DFT results

Crystal; Space group; System; Functional; Remark; top zone-centre optical mode [1/cm]; measured
cubic TiCo; Pm-3m; biaxially strained by -4.5% in the (001) plane, cell otherwise fixed; MEAM (force field); "not the ground state; without LO-TO splitting"; 322; -
NaYAsBr; R3m; +1% biaxial strain in the (0001) plane; DFT (LDA); without LO-TO splitting; 206; -
orthorhombic SnGeO4; Cmmm; (001) plane strained biaxially by +2%; rigid-ion Morse (force field); without LO-TO splitting; 872; -
GaSBr; -; 2D sheet, isotropic in-plane strain of -0.5%; PET-MAD-S 1.6 (machine-learned potential); without LO-TO splitting; 384; -
YLuCl6; -; 2D sheet, isotropic in-plane strain of +1.5%; PET-OMat-S (machine-learned potential); without LO-TO splitting; 273; -
cubic Au3Sn; Fm-3m; with the lattice vectors of Au3Pb; DFT (PBEsol); without LO-TO splitting; 93; -
hexagonal indium(II) telluride (InTe); P63/mmc; -; vdW-DF-cx; without LO-TO splitting; 209; -
wurtzite gallium monophosphide; -; -; DFT (PBE); without LO-TO splitting; 354; GaP (F-43m): highest zone-centre phonon = 366 cm⁻¹ (300 K, infrared reflectivity)
tetragonal Ca2ZrTiO6; P4mm; -; rigid-ion Morse (force field); without LO-TO splitting; 1016; -
tetragonal silver indium ditelluride (AgInTe2); I-42d; -; PBE+D3; without LO-TO splitting; 167; highest zone-centre phonon = 168 cm⁻¹ (far-infrared reflectivity)
stannic sulfide (SnS2); -; 2D sheet, isotropic in-plane strain of +3%; PW91; without LO-TO splitting; 327; -
trigonal RbAgI2; P-3m1; -; PET-OMat-S (machine-learned potential); without LO-TO splitting; 89; -
hexagonal TiSiC2; P63mc; with the lattice vectors of HfSiC2; DFT (PBEsol); without LO-TO splitting; 699; -
TiRu3O8; C2/m; -; GFN1-xTB (tight binding); without LO-TO splitting; 533; -
TaMoSe4; -; 2D sheet, uniaxial strain εyy = -1.5%, y in-plane and ⊥ shortest lattice vector; PET-MAD-S 1.6 (machine-learned potential); without LO-TO splitting; 319; -
tetragonal Ta2PtCu; P4/mmm; -; DFT (PBE); without LO-TO splitting; 178; -
t-zirconium(IV) oxide; -; -; rigid-ion Morse (force field); "doubtful; without LO-TO splitting"; 714; highest zone-centre phonon = 648 cm⁻¹ (tetragonal, powder, Raman spectroscopy)
Ba2BiTaO6; R-3; -0.8% biaxial strain in the (0001) plane; DFT (PBEsol); without LO-TO splitting; 771; -
orthorhombic Ti2NbVO8; Cmm2; -; MACE-MPA-0 (machine-learned potential); without LO-TO splitting; 763; -
Cs2Fe2Cl3I3; Cm; -; MACE-MPA-0 (machine-learned potential); "doubtful: it relaxed to a cell whose proportions differ from the given one's by over 8%; without LO-TO splitting"; 271; -
monoclinic Mg2LaTaO6; C2/m; -; MACE-MPA-0+D3(BJ) (machine-learned potential); without LO-TO splitting; 779; -
tetragonal bismuth tetrathiophosphate (BiPS4); I-4; with the lattice vectors of InPS4; DFT (LDA); without LO-TO splitting; 539; -
tetragonal cobalt distannide (CoSn2); I4/mcm; (001) plane strained biaxially by +1.5%; PET-OMat-S (machine-learned potential); without LO-TO splitting; 210; -
Zn2NBr; -; 2D sheet, isotropic in-plane strain of -2%; PET-OMat-S (machine-learned potential); without LO-TO splitting; 582; -
orthorhombic GeSi2N4; Imma; -; DFT (PBE); without LO-TO splitting; 882; -
trigonal Lu2YSc3O9; P3m1; -; MACE-MPA-0 (machine-learned potential); without LO-TO splitting; 584; -
w-BN; P63mc; -; DFT (PBEsol); without LO-TO splitting; 1119; BN (hexagonal, AA' stacking, P63/mmc): highest zone-centre phonon = 1366 cm⁻¹ (Raman spectroscopy)
trigonal Na2TeO; P31m; -; MACE-MPA-0 (machine-learned potential); without LO-TO splitting; 469; -
tetragonal LuRu2Si2; I4/mmm; with the lattice vectors of LaRu2Si2; DFT (PBEsol); without LO-TO splitting; 366; -
cubic columbium carbide; -; (111) plane strained biaxially by -4.5%; DFT (PBEsol); without LO-TO splitting; 600; unstrained NbC (Fm-3m): zone-centre TO phonon = 17 THz (zone-centre optical mode, TO and LO not distinguished)
HgTaO3; Pm-3m; -; DFT (PBE); without LO-TO splitting; 451; -
tetragonal NaZnAs; P4/nmm; -; DFT (r2SCAN); without LO-TO splitting; 228; -